Calculated properties

Calculations on the (0 1 0) face of NiIrP₆ (Pmmn, orthorhombic) with DFT-r2SCAN yield a work function of 5.32 eV.
Calculations on the (0 0 1) face of Mn₃FeCo₄Sb₂ (I4/mmm, tetragonal) with DFT-r2SCAN yield a work function of 4.10 eV.
With DFT-r2SCAN, we obtain for the (303̄1) face of CaCu5-type ThNi₅ a work function of 3.95 eV.
Calculations on the (011) surface of Ti6InGa (Cmmm) with DFT-r2SCAN yield a work function of 4.26 eV.
With DFT-r2SCAN, we obtain for the (1 0 1) face of HfZr₂S (P4₂/n, tetragonal) a work function of 3.35 eV.
Calculations on the (1 3 0) face of CrB-type MnB with DFT-r2SCAN yield a work function of 4.44 eV.
With DFT-r2SCAN, we obtain for the (2 1 1) face of NiCu₃ (Pm3̄m, cubic) (spin polarization neglected) a work function of 4.66 eV.
Calculations on the (0 0 1) face of Ir₆Pt₂B₈IBr₂ (P1̄, triclinic) with DFT-PBEsol yield a work function of 5.36 eV.
Calculations on the (100) surface of RuOsP (Pnma) with DFT-r2SCAN yield a work function of 5.00 eV.
Calculations on the (21-31) surface of Y2RuIr3 (R-3m) with DFT-r2SCAN yield a work function of 3.60 eV.
Calculations on the (1 0 3) face of Mo₉Zn₇Al₂₀ (Fmmm, orthorhombic) with DFT-r2SCAN yield a work function of 4.43 eV.
Calculations on the (0 0 1) face of TiAg₆Al₂ (I4/mmm, tetragonal) with DFT-r2SCAN yield a work function of 4.23 eV.
With r2SCAN+rVV10, we obtain for the (1 1 6) face of Zn₃In₃As₄Te₂ (P4̄m2, tetragonal) a work function of 5.37 eV.
Calculations on the (100) surface of Rh (Fm-3m) with DFT-r2SCAN yield a work function of 5.10 eV. As measured, the (100) surface of Rh (Fm-3m) has a work function of 5.11 eV ((100) face).
With r2SCAN+rVV10, we obtain for the (001) surface of Pt3Rh6Se16 (P2/m) a work function of 5.54 eV.
With DFT-r2SCAN, we obtain for the (202̄1) face of Tc₃Co (P6₃/mmc, hexagonal) a work function of 4.88 eV.
Calculations on the (1 0 2) face of Ta₂FeOsAl₂ (P4/mmm, tetragonal) with DFT-r2SCAN yield a work function of 4.35 eV.
With DFT-r2SCAN, we obtain for the (213̄0) face of VRu₃Ir₃ (P6₃/m, hexagonal) a work function of 4.92 eV.
Calculations on the (4 2 1) face of PdPt₃Hg₄ (P4/mmm, tetragonal) with DFT-PBEsol yield a work function of 4.82 eV.
Calculations on the (1 0 2) face of ThTcGaH₂ (Cmcm, orthorhombic) with DFT-r2SCAN yield a work function of 3.99 eV.
With DFT-r2SCAN, we obtain for the (1 0 0) face of Li₂Hf₆Os₅Cu₂Sb₆ (C2, monoclinic) a work function of 3.76 eV.
With DFT-r2SCAN, we obtain for the (1 1 3) face of PaPt₅Si (P4/mmm, tetragonal) a work function of 4.63 eV.
With DFT-r2SCAN, we obtain for the (1 0 1) face of ScTaAl₂ (I4/mmm, tetragonal) a work function of 3.20 eV.
With DFT-r2SCAN, we obtain for the (1 1 1) face of CaAlRhO₄ (Pnma, orthorhombic) a work function of 4.89 eV.
Calculations on the (101) surface of Ni4H3 (I4/mmm) with DFT-r2SCAN yield a work function of 4.36 eV.
Calculations on the (112) surface of TaWPt2 (I-4m2) with DFT-r2SCAN yield a work function of 4.96 eV.
With DFT-r2SCAN, we obtain for the (110) surface of Mg3GeN (Pm-3m) a work function of 3.24 eV.
Calculations on the (011̄7) face of Ta₃C₂ (P3̄m1, trigonal) with DFT-r2SCAN yield a work function of 4.00 eV.
Calculations on the (112̄0) face of Mg₂CuZn₃ (R3̄m, rhombohedral) with DFT-r2SCAN yield a work function of 4.34 eV.
Calculations on the (201) surface of YNi4As2 (P42/mnm) (no spin) with DFT-r2SCAN yield a work function of 4.15 eV.
With r2SCAN+rVV10, we obtain for the (011̄5) face of ordered Ge₀.₂₅Si₀.₇₅ (R3̄m, rhombohedral) a work function of 4.86 eV.
Calculations on the (112̄3) face of Zr₂W₃Re (R3̄m, rhombohedral) with DFT (LDA) yield a work function of 4.31 eV.